Computed values

## intermetallic Mo2MnBe3 (P6_3/mmc)
DFT-r2SCAN results
density: 6.72 g/cm³
energy above competing phases: 88 meV/atom
cohesive energy: 4.48 eV/atom
states at Fermi level: 0.49 per eV per atom

## B4 MgS
r2SCANh results
volume: 23 Å³ per atom
experiment: MgS (Fm-3m): volume = 17.61 Å³/atom (diffraction)

## Sm2MnReO6 (samarium manganese rhenium oxide) (P2_1/c)
DFT-HSE06 results
volume: 12 Å³ per atom

## Ba2B2O3F4 (R32)
DFT-HSE06 results
theoretical band gap: 8.0 eV

## intermetallic SrPtZn2 (Cmcm)
DFT-r2SCAN results
shear modulus: 21 GPa
Young's modulus: 55 GPa

## Cs3Co2O5 (cesium cobalt oxide) (P2_1)
r2SCAN+U results
volume: 20 Å³ per atom

## Ra3As2S8 (P2_1/c)
r2SCAN+rVV10 results
formation energy: -1.3 eV per atom

## CoO(OH)·H2O (P1)
r2SCAN+rVV10 results
density: 3.79 g/cm³
energy above competing phases: 42 meV/atom
cohesive energy: 4.09 eV/atom
experiment: Co(OH)3 (phase not stated): density = 4.46 g/cm³

## Tl2CdGeTe4 (I-42m)
AFQMC on cohesion (with the RPA's size correction) results
cohesive energy by AFQMC: 2.74 eV per atom
share of the cohesive energy that comes from correlation: 58 %

## wurtzite-stannite Li2CdGeS4
DFT-PBE results
theoretical band gap: 2.2 eV
experiment: band gap = 3.15 eV

## CuRhF6 (copper rhodium fluoride) (R-3)
DFT-r2SCAN results
largest atomic moment: 0.99 μB
magnetisation: 0.25 T
lead of parallel spins over the best other order: 39 meV per magnetic atom

## La4C2Cl5 (Immm)
r2SCAN+rVV10 results
theoretical band gap: 0.0 eV